Calculated properties

* platinum iridium nickel silicide Pt$_2$IrNiSi$_4$ (space group Pm, No. 6): r2SCAN density of states within about 0.2 eV of the Fermi level 0.233 states/eV per atom
* In (indium) (space group I4/mmm, No. 139): PBE density 6.934 g/cm³, mean distance to the nearest neighbour 3.361 Å [lab value: density = 7.3 g/cm³ (distorted fcc)]
* B2 CoAl (space group Pm-3m), at 15 GPa: AM05 density of states within about 0.2 eV of the Fermi level 0.385 states/eV per atom, mean Fermi velocity 3.405 10⁵ m/s
* Ti$_2$CS$_2$ (space group I4/mmm, No. 139), biaxial ε$_∥$ = +1%, (001) plane: LDA (remark: doubtful) density of states within about 0.2 eV of the Fermi level 0.300 states/eV per atom
* ScCu2 (space group I4/mmm), at 15 GPa: LDA density of states within about 0.2 eV of the Fermi level 0.365 states/eV per atom, mean Fermi velocity 5.167 10⁵ m/s
* GaAl3N4 (space group P3m1): LDA formation energy -1.44 eV per atom
* In2Ga2SeTe3 (space group Fmm2): PBE lattice constant a 6.713 Å, lattice constant b 11.96 Å, lattice constant c 12.08 Å, density 5.689 g/cm³, mean distance to the nearest neighbour 2.770 Å, shortest distance from Se to its first shell of neighbours 2.466 Å
* L10 NiFe (space group P4/mmm), at 20 GPa: r2SCAN calculated band gap 0.00 eV
* ordered Ga$_{0.5}$Al$_{0.5}$N (space group P3m1, No. 156), biaxial ε$_∥$ = +1.5%, (0001) plane: GLLB-SC hole mass (harmonic mean over directions) 0.595 m_e
* barium tantalum lead oxide Ba$_3$TaPb$_2$O$_9$ (space group P4/mmm, No. 123): LDA (remark: doubtful: it includes the strain energy of another functional's geometry) formation energy -2.55 eV per atom
* ThIrIn (space group P-62m): r2SCAN density 13.14 g/cm³, mean distance to the nearest neighbour 2.903 Å, lattice constant a 7.644 Å, lattice constant c 4.039 Å, mean distance from the In site to its 12 nearest neighbours 3.182 Å
* SrSnO$_3$ (strontium stannate) (space group Imma, No. 74), biaxial ε$_∥$ = -3%, (001) plane: rigid-ion Morse (force field) volume 12.8 Å³ per atom [lab value: unstrained SrSnO3 (Pnma): volume = 13.07 Å³/atom (diffraction)]
* BC8 silicon, +3% biaxial (001) strain at constant perpendicular cell length: EDIP (force field) lowest optical phonon at the zone centre (negative if imaginary) 100.3 cm⁻¹
* CaSb$_2$O$_6$ (calcium metaantimonate) (space group Fm$\bar{3}$m, No. 225): PBE+U volume 13.6 Å³ per atom [lab value: CaSb2O6 (P-31m): volume = 13.27 Å³/atom (294 K, diffraction)]
* TiVO4 (space group I-4m2), +4.5% shear strain between [110] and [001]: PBE mean distance to the nearest neighbour 1.906 Å, shortest distance from Ti to its first shell of neighbours 1.925 Å, longest distance from Ti to its first shell of neighbours 2.024 Å
* indium gallium aluminum phosphide InGaAlP$_3$ (space group P3m1, No. 156): PBEsol hole mass (harmonic mean over directions) 0.248 m_e, shear modulus (Hill average) 41.73 GPa, Young's modulus (Hill average) 106.2 GPa, elastic constant C11 140.4 GPa, elastic constant C12 49.17 GPa